Simulation summary

| Formula | Symmetry | Case | Functional | Remark | Result | observed |
|---|---|---|---|---|---|---|
| Cu2BiSb (copper bismuth antimonide) | P-6m2, No. 187 | ε_biax = -3% in the (0001) plane | PET-OMAD-S (machine-learned potential) | - | energy relative to the unstrained cell 14.85 meV/atom; mean in-plane stress, positive in tension -4.073 GPa | - |
| Sn3Si5 | P3m1 | - | DFT-PBEsol | - | volume 25.0 Å³ per atom | - |
| RhCu3 | Cmmm | - | PET-OMat-S (machine-learned potential) | - | lowest optical phonon at the zone centre (negative if imaginary) 83.23 cm⁻¹ | - |
| NiPdSi2 (nickel palladium silicide) | Pmn2_1, No. 31 | at the lattice parameters of PtPdSi2 | DFT-PBE | - | mean distance to the nearest neighbour 2.420 Å; mean distance from the Ni site to its 10 nearest neighbours 2.684 Å | - |
| B3Al2Sb5 | C2, No. 5 | - | MACE-MPA-0 (machine-learned potential) | - | volume 22.4 Å³ per atom | - |
| red copper oxide (Cu2O) | Pn-3m, No. 224 | - | DFT (LDA) | - | calculated band gap 0.55 eV | band gap = 2.1 eV (direct) |
| cubic LaCoO3 | Pm-3m | at 10 GPa | WC | doubtful | volume 10.4 Å³ per atom | LaCoO3 (Pm-3m) at ambient pressure: volume = 11.15 Å³/atom (diffraction) |
| LaFeNi4 intermetallic | P-6m2, No. 187 | - | DFT (r2SCAN) | - | density of states within about 0.2 eV of the Fermi level 0.701 states/eV per atom; spin polarisation near the Fermi level -53.49 %; largest spin moment on one atom 2.909 μB | LaFeNi4 (alloy, P6/mmm): ordered moment = 2.11 μB (for Fe, 20 K, neutron powder diffraction) |
| SnCO4 | Cc | - | RPBE | doubtful: it relaxed to a cell whose proportions differ from the given one's by over 8% | energy of formation -0.97 eV per atom | - |
| Na5H7Se4O18 | P-1, No. 2 | - | DFT-PBEsol | - | volume 11.9 Å³ per atom | volume = 11.94 Å³/atom (diffraction) |
| cadmium monosulfide (CdS) | P6_3mc, No. 186 | - | PET-OMat-S (machine-learned potential) | - | volume 26.1 Å³ per atom | CdS (F-43m): volume = 24.81 Å³/atom (diffraction) |
| Mg2SnSiN4 | I-4, No. 82 | - | DFT-PBEsol | - | hole mass (harmonic mean over directions) 1.062 m_e | - |
| zinc germanium dinitride (ZnGeN2) | P-6m2, No. 187 | - | r²SCAN+D3(BJ) | - | density 5.482 g/cm³; mean distance to the nearest neighbour 1.861 Å; lattice constant a 3.223 Å; lattice constant c 5.592 Å; mean distance from the Ge site to its 3 nearest neighbours 1.861 Å | - |
| Mg2Zn3O5 | I-4m2 | at 12 GPa | rigid-ion Morse (force field) | - | volume 11.0 Å³ per atom | - |
| In6CrSn2O9 | Fm-3m | - | PBE+U | - | volume 17.1 Å³ per atom | - |
| MgYAuPb intermetallic | F-43m, No. 216 | ε_biax = -1% in the (001) plane | DFT-PBE | - | mean in-plane stress, positive in tension -0.571 GPa | - |